Calculated properties

| Formula | Space group | Case | Method | Result | experiment |
|---|---|---|---|---|---|
| B2 RuSc | Pm$\bar{3}$m | - | DFT-LDA | D(E) averaged from about 0.2 eV below to about 0.2 eV above E$_F$ 0.906 states/eV per atom; mean Fermi velocity ⟨v$_F$⟩ 5.310 10⁵ m/s | - |
| MgPSn | P4/nmm | - | DFT (PBEsol) | D(E) averaged from about 0.2 eV below to about 0.2 eV above E$_F$ 0.194 states/eV per atom | - |
| hcp Mg | - | ε$_{biax}$ = +3% in the (0001) plane, all other strains zero | DFT (r2SCAN) | D(E) averaged from about 0.2 eV below to about 0.2 eV above E$_F$ 0.404 states/eV per atom; mean Fermi velocity ⟨v$_F$⟩ 9.384 10⁵ m/s; free-carrier plasma energy averaged over all directions 7.434 eV; free-carrier plasma energy in the ab plane 7.403 eV; free-carrier plasma energy in the c direction 7.495 eV; product of resistivity and electron mean free path, averaged over directions 10.34 10⁻¹⁶ Ω m² | - |
| Cu$_6$PtRh | P$\bar{6}$m2 | - | DFT (PBE) | D(E) averaged from about 0.2 eV below to about 0.2 eV above E$_F$ 0.574 states/eV per atom | - |
| Ta2WCN2 | P3m1 | - | DFT (PBEsol) | D(E) averaged from about 0.2 eV below to about 0.2 eV above E$_F$ 0.113 states/eV per atom; shear modulus (VRH average) 257.4 GPa; Young's modulus (Voigt–Reuss–Hill average) 627.7 GPa; elastic tensor component C$_{11}$ 675.4 GPa; elastic tensor component C$_{12}$ 233.4 GPa; elastic tensor component C$_{13}$ 167.2 GPa | - |
| antiperovskite Ti3InC | Pm-3m | - | DFT (PBEsol) | D(E) averaged from about 0.2 eV below to about 0.2 eV above E$_F$ 0.675 states/eV per atom; shear modulus (VRH average) 99.89 GPa; Young's modulus (Voigt–Reuss–Hill average) 247.8 GPa; elastic tensor component C$_{11}$ 320.1 GPa; elastic tensor component C$_{12}$ 78.52 GPa; elastic tensor component C$_{44}$ 87.95 GPa | - |
| Al$_2$NiRh | P4/mmm | - | DFT (PBEsol) | D(E) averaged from about 0.2 eV below to about 0.2 eV above E$_F$ 0.422 states/eV per atom; mean Fermi velocity ⟨v$_F$⟩ 4.586 10⁵ m/s; shear modulus (VRH average) 85.50 GPa; Young's modulus (Voigt–Reuss–Hill average) 223.2 GPa; elastic tensor component C$_{11}$ 265.8 GPa; elastic tensor component C$_{12}$ 147.4 GPa | - |
| Lu | P63/mmc | - | DFT (r2SCAN) | D(E) averaged from about 0.2 eV below to about 0.2 eV above E$_F$ 1.652 states/eV per atom; mean Fermi velocity ⟨v$_F$⟩ 3.014 10⁵ m/s; free-carrier plasma energy averaged over all directions 4.101 eV; free-carrier plasma energy in the ab plane 3.427 eV; free-carrier plasma energy in the c direction 5.193 eV; product of resistivity and electron mean free path, averaged over directions 10.14 10⁻¹⁶ Ω m² | - |
| Cu | Fm-3m | -2.25% biaxial strain in the (001) plane | DFT-LDA | D(E) averaged from about 0.2 eV below to about 0.2 eV above E$_F$ 0.276 states/eV per atom; mean Fermi velocity ⟨v$_F$⟩ 11.52 10⁵ m/s; free-carrier plasma energy averaged over all directions 9.531 eV; free-carrier plasma energy in the ab plane 9.517 eV; free-carrier plasma energy in the c direction 9.558 eV; product of resistivity and electron mean free path, averaged over directions 6.273 10⁻¹⁶ Ω m² | unstrained Cu (Fm-3m): plasma energy 9 eV (approximate, Drude plasma energy), plasma energy 8.88 eV (Drude fit to measured dielectric function), plasma energy 8.8 eV (by fitting optical data) |
| Al$_3$Rh | P$\bar{6}$m2 | - | vdW-DF2 | D(E) averaged from about 0.2 eV below to about 0.2 eV above E$_F$ 0.541 states/eV per atom; elastic tensor component C$_{11}$ 101.5 GPa; elastic tensor component C$_{12}$ 58.11 GPa; elastic tensor component C$_{13}$ 47.10 GPa; elastic tensor component C$_{33}$ 185.0 GPa; elastic tensor component C$_{44}$ -2.23 GPa | - |
| K | Im-3m | at 3 GPa | PBE+D3(BJ) | D(E) averaged from about 0.2 eV below to about 0.2 eV above E$_F$ 0.681 states/eV per atom; mean Fermi velocity ⟨v$_F$⟩ 7.878 10⁵ m/s; free-carrier plasma energy averaged over all directions 4.763 eV; product of resistivity and electron mean free path, averaged over directions 16.87 10⁻¹⁶ Ω m² | K (Im-3m) at ambient pressure: plasma energy 3.94 eV (from optical plasma edge, core polarisation neglected) |
| CsCl-type RhIn | Pm-3m | - | revPBE | D(E) averaged from about 0.2 eV below to about 0.2 eV above E$_F$ 0.607 states/eV per atom; mean Fermi velocity ⟨v$_F$⟩ 3.888 10⁵ m/s | - |